Simulation summary

compound & space group & case & method & result & observed \\
\hline
Ba2TiSnO6 & No. 123 & - & PET-OMAD-S+D3(BJ) (machine-learned potential) & mean atomic volume 13.0 Å³/atom & - \\
Rh5B4 & No. 194 & uniaxial strain ∥ [11-20]: -1% & PBEsol & mean atomic volume 10.6 Å³/atom & unstrained Rh5B4 (P63/mmc): volume = 10.72 Å³/atom (diffraction) \\
zincblende indium phosphide & - & - & r2SCAN & mean atomic volume 25.7 Å³/atom & volume = 25.41 Å³/atom (diffraction) \\
TiMoN2 & P63/mmc & - & PBEsol & DOS within ~0.2 eV of EF 0.602 states/eV per atom & - \\
CsTe2Se6 & No. 166 & - & PBEsol & DOS within ~0.4 eV of EF 0.505 states/eV per atom & - \\
Ba3HfSn2O9 & No. 65 & - & PBEsol+U & calculated energy gap 1.91 eV & - \\
Cd4HgSe5 & P3m1 & +1.2% biaxial strain in the (0001) plane & r2SCAN & unit-cell parameter a 4.404 Å; unit-cell edge length c 35.10 Å; ρ_calc 5.889 g/cm3; ⟨dNN⟩ 2.673 Å; shortest center-to-vertex distance in the Se coordination polyhedron 2.669 Å; maximum first-shell Se–neighbour separation r_max 2.695 Å & - \\
B33 CuZr & - & uniaxial strain ∥ [001]: +3% & PBEsol & maximum first-shell Zr–neighbour separation r_max 3.332 Å; strain averaged over the two transverse directions -0.964 % & - \\